First-principles data

According to HSE06, K2Tl2Al3Si3O12Cl (P23) has a calculated smallest direct gap of 5.52 eV.
At the PBEsol level, Ge3La5N (P4/ncc) shows a ΔEf of -0.95 eV per atom.
At the HSE06, on the structure from r2SCAN+rVV10 level, β-SnS (Cmcm) shows a high-frequency dielectric constant (HSE06) of 15.38. Experimentally, SnS (Pnma) has an electronic permittivity of 19 (single crystal, along b, 300 K, oscillator fit to polarised far-infrared reflectivity).
According to r2SCAN+U, zircon-type lutetium vanadate (I41/amd) has a calculated smallest direct gap of 3.36 eV. Measurements on it find a band gap of 3.8 eV (single crystal).
According to r²SCAN, HfPdGe (F-43m) has a D_calc of 10.46 g/cm3, an energy relative to competing phases of 82 meV/atom and an atomisation energy per atom of 5.56 eV per atom.
According to r2SCAN+rVV10, AlS8Zr4 (F-43m) has a variation of reflectance R with polarisation at 555 nm of 0 points.
At the r2SCAN, from the optical spectrum level, Cl3Cu5S2 (C2) shows an ωp,intra of 2.12 eV.
At the r2SCAN+U level, Mn2O6Pd (Pnnm) shows a compression modulus of 223 GPa.
At the r2SCAN+rVV10 level, Mn5Si3-type Si3Y5 shows a mean atomic volume of 24.6 Å^3/atom.
At the HSE06 level, potassium pentavanadate (K3V5O14) (P-1) shows a calculated band gap of 3.72 eV.
At the r2SCAN+rVV10 level, MgPb4S4Se (C2/m) (remark: without LO-TO splitting) shows a highest optical phonon frequency at Γ of 251 cm⁻¹.
At the r²SCAN level, aluminium arsenate (AlAsO4) (Cmmm) shows a mean linear thermal expansion coefficient at room temperature within the full quasi-harmonic approximation (r2SCAN) of 6.2 ppm/K, a percentage of the positive CTE contribution offset by negative-Grüneisen modes at room temperature (r2SCAN) of 0.00 % and a ratio of lattice thermal conductivity to coefficient of linear thermal expansion at room temperature (r2SCAN) of 8.30 MW/m.
According to r2SCAN+rVV10, caesium telluride (Cs2Te) (Pnma) has a magnetic moment of 0.00 μ_B/atom.
According to r2SCAN+U, the (010) surface of CuTaO3 (C2/m) has a γ_surf of 0.96 J m⁻².
At the r²SCAN level, RaThAuHgPb2 (P3m1) shows a magnetic moment of 0.00 μ_B/atom.
According to r²SCAN, F3Mo4Nb3S14Sr3 (P-6) has a calculated band gap of 1.18 eV.